Simulation summary

| crystal | symmetry | system | method | remark | result | measured |
|---|---|---|---|---|---|---|
| PtCoNi6 | R-3m | - | WC | - | DOS near EF (about ±0.2 eV) 1.581 states/eV per atom; spin polarisation near the Fermi level -66.84 %; largest on-site spin moment 1.880 μ_B | - |
| Sr3PtCrO6 | C2/c | - | PBE+U | - | largest on-site spin moment 3.680 μ_B | - |
| baddeleyite-type titanium dioxide | - | 8 GPa | DFT-PBEsol | - | cell length a 4.703 Å; unit cell dimension b 4.839 Å; unit-cell edge length c 4.906 Å; mass per unit volume 4.819 g/cm^3; mean NN distance 1.906 Å; shortest Ti–neighbor distance in the first coordination shell 1.866 Å | TiO2 (akaogiite, P21/c) at ambient pressure: density 4.72 g/cm³ |
| C15 TaCo2 | Fd-3m | - | DFT-PBEsol | - | DOS near EF (about ±0.2 eV) 1.434 states/eV per atom; spin polarisation near the Fermi level -21.55 %; largest on-site spin moment 0.361 μ_B | - |
| Pb2ZrRuO6 | I4/m | - | optB88-vdW | - | magnetic moment 0.20 μB per atom | - |
| LaYNb2O8 | C2 | - | DFT-PBE | - | theoretical band gap Eg 3.76 eV | - |
| lutetium hexaboride (LuB6) | Pm-3m | - | BLYP | - | DOS near EF (about ±0.2 eV) 0.123 states/eV per atom; GH 59.94 GPa; Young's modulus E in the Hill approximation 160.6 GPa; second-order elastic constant C11 423.0 GPa; second-order elastic constant C12 38.38 GPa; second-order elastic constant C44 19.90 GPa | - |
| zinc-blende indium arsenide | F-43m | +2% [001] uniaxial strain | PET-OMAD-S (machine-learned potential) | - | cell volume per atom 28.4 Å3/atom | unstrained InAs (F-43m): volume 27.79 Å³/atom (diffraction) |
| RePdAs | P-62m | - | MACE-MPA-0 (machine-learned potential) | doubtful: it relaxed to a cell whose proportions differ from the given one's by over 8% | cell volume per atom 15.0 Å3/atom | - |
| CdRuPAs | R3m | - | DFT-PBE | - | heat of formation 0.06 eV per atom | - |
| ordered Mg0.5Zn0.5O | R3m | ε_biax = -3% in the (0001) plane | DFT-PBE | - | energy relative to the unstrained structure 17.99 meV/atom; avg. in-plane stress (+ = tension) -7.830 GPa | - |
| Ba2TiHfO6 | Fm-3m | - | DFT-PBE | - | cell volume per atom 13.9 Å3/atom | - |